With PET-OMAD-S (machine-learned potential), we obtain for Ga2S3 (R-3c) a bulk modulus B0 of 91 GPa. Experiment gives Ga2S3 (Cc) a bulk modulus of 47 GPa (powder, high-pressure X-ray diffraction).

With DFT (PBEsol), we obtain for wurtzite BP (at 8 GPa) a bulk modulus B0 of 199 GPa. Measurements on BP (diamond-like, F-43m) at ambient pressure find a bulk modulus of 174 GPa.